Be8Sc3P8 in P-3m1, #164 | DFT (r2SCAN) | volume 14.8 Å³ per atom
GeF2·H2O in P2_1, #4 | r²SCAN+D4 | volume 11.2 Å³ per atom
Zr2SrRaO6 in P4/mmm, #123 | r²SCAN+rVV10 | volume 14.7 Å³ per atom
TiBeBa2O5 in Imm2, #44 | DFT (r2SCAN) | volume 13.2 Å³ per atom
Ca2MgPt2 in Immm | DFT (r2SCAN) | volume 22.0 Å³ per atom
AlZn in P6_3/mmc, #194 | DFT (r2SCAN) | volume 15.2 Å³ per atom
PtLi2NaH3 in P4/mmm, #123 | DFT (PBEsol) | volume 10.8 Å³ per atom
SiNI in Pca2_1, #29 | r²SCAN+rVV10 | volume 21.1 Å³ per atom
smithsonite (ZnCO3) | hybrid DFT (HSE06) | volume 9.5 Å³ per atom; vs expt.: volume 9.39 Å³/atom (diffraction)
SrCdSe4C4N4 in P-1, #2 | DFT (r2SCAN) | volume 22.4 Å³ per atom
Sn2PtK2 in Cmmm, #65 | r²SCAN+rVV10 | volume 30.1 Å³ per atom
BeCoF6 in R-3 | DFT (r2SCAN) | volume 9.3 Å³ per atom
MgNaN in Pnma, #62 | DFT (r2SCAN) | volume 12.2 Å³ per atom
Li2NiH4 in Cmce | DFT (r2SCAN) | volume 8.0 Å³ per atom
CrSc3C4 in Immm, #71 | DFT (PBEsol) | volume 11.1 Å³ per atom
SnSrSb2 in P4/mmm, #123 | r²SCAN+rVV10 | volume 28.6 Å³ per atom
GaCsO2 in Cm, #8 | DFT (r2SCAN) | volume 21.6 Å³ per atom
TiMgNa2S4 in Pc, #7 | DFT (r2SCAN) | volume 25.2 Å³ per atom
Sn2InCuP4 in I-4, #82 | DFT (r2SCAN) | volume 23.4 Å³ per atom
cubic double perovskite InKCs2Cl6 | r²SCAN+rVV10 | volume 32.0 Å³ per atom
TaNa2CsO4 in P3_121, #152 | DFT (r2SCAN) | volume 18.4 Å³ per atom
Co2CeB6 in Immm, #71 | DFT (PBE) | volume 9.0 Å³ per atom
Ga2As2Te5 in P-3m1, #164 | r²SCAN+rVV10 | volume 29.3 Å³ per atom
BaN3Cl in I-4m2, #119 | DFT (r2SCAN) | volume 23.2 Å³ per atom
Nb3Li2Si4 in Amm2, #38 | DFT (r2SCAN) | volume 14.4 Å³ per atom
Ba15SrTi16O48 in R3m | r²SCAN+rVV10 | volume 13.2 Å³ per atom
Pt3PdLi4H4 in P4/mmm, #123 | vdW-DF-cx | volume 9.7 Å³ per atom
VSiB in Pnma | DFT (r2SCAN) | volume 10.0 Å³ per atom
NiP8 in I-4, #82 | DFT (r2SCAN) | volume 17.5 Å³ per atom
HIO3 in P212121 | r²SCAN+D4 | volume 12.2 Å³ per atom; vs expt.: volume 12.59 Å³/atom (diffraction)
Ca2InS2Br3 in C2/m | DFT (r2SCAN) | volume 30.1 Å³ per atom
Nb2BiSmO8 in C2, #5 | DFT (r2SCAN) | volume 13.1 Å³ per atom